MnB2 (P6/mmm) was studied in LDA, where its density of states within about 0.4 eV of the Fermi level equals 0.321 states/eV per atom and its largest spin moment on one atom equals 1.978 μB. In the lab, it shows an ordered moment of 2.6 μB (powder, for Mn, neutron diffraction).

InTe (P63/mmc) was studied in r2SCAN+rVV10, where its calculated smallest direct gap equals 0.816 eV. Experimentally, InTe (P63/mmc) has a band gap of 1.8 eV (film, 2 layers, scanning tunnelling spectroscopy).

Within PBE, rhombohedral Y$_4$Hf$_3$ZrO$_{14}$ (R$\bar{3}$m) is found to have a density of 6.894 g/cm³, a mean distance to the nearest neighbour of 2.129 Å, a lattice constant a of 7.438 Å, a lattice constant c of 18.20 Å, a mean distance from Hf to its 6 nearest neighbours of 2.073 Å and a mean distance from Zr to its 6 nearest neighbours of 2.092 Å.

A freestanding sheet of rhombohedral BiI$_3$ (R$\bar{3}$) (1-layer-thick film) was studied in vdW-DF, where its electron affinity equals 3.90 eV.

Within LDA, a (110)-oriented orthorhombic Cd$_3$SeS$_2$ surface (Cmc2$_1$) (slab thickness = 18.8 Å) is found to have a calculated smallest direct gap of 1.113 eV.

monoclinic YInTe$_2$Cl$_2$ (Pc) was studied in LDA, where its hole mass (harmonic mean over directions) equals 0.715 m_e.

alpha-Ga was studied in PET-MAD-S 1.6 (machine-learned potential), where its volume equals 19.2 Å³/atom. Experiment gives it a volume of 19.47 Å³/atom (diffraction).

Within r2SCAN, trigonal Cd$_3$Hg$_3$S$_3$Te$_2$Se (P31m) is found to have a formation energy of -0.46 eV/atom.

tetragonal Al$_3$PAs$_2$ (I$\bar{4}$m2) was studied in LDA, where its calculated widest gap near the Fermi level equals 1.309 eV and its calculated gap between filled and empty levels equals 1.309 eV.

Within PW91, a freestanding sheet of YInSSe$_2$ (remark: doubtful) is found to have an electron affinity of 5.27 eV.

a (11$\bar{2}$0)-oriented trigonal TiMoC surface (P3m1) (slab thickness = 6.0 Å) was studied in LDA, where its work function equals 3.84 eV.

Ru7Rh3 (P3m1) was studied in PBEsol, where its formation energy equals 0.00 eV/atom.

a (100)-oriented orthorhombic Ni$_4$GeSi surface (Pmn2$_1$) (slab thickness = 5.6 Å) was studied in PBEsol, where its density of states within about 0.2 eV of the Fermi level equals 0.636 states/eV per atom.

trigonal CrNiSe$_2$ (P$\bar{3}$m1) was studied in HSE06, where its largest spin moment on one atom equals 3.260 μB.

Within PBE, a (110)-oriented ZnTe surface (slab thickness = 6.4 Å) is found to have an ionization potential of 5.25 eV. When it is measured, the ionisation energy is 5.76 eV ((110) face).

A neutral vacant Se site (Va$_{Se}$) in a sheet of Sn$_2$S$_3$Se (supercell of 36 atoms) was studied in PBEsol, where its electron affinity equals 5.17 eV.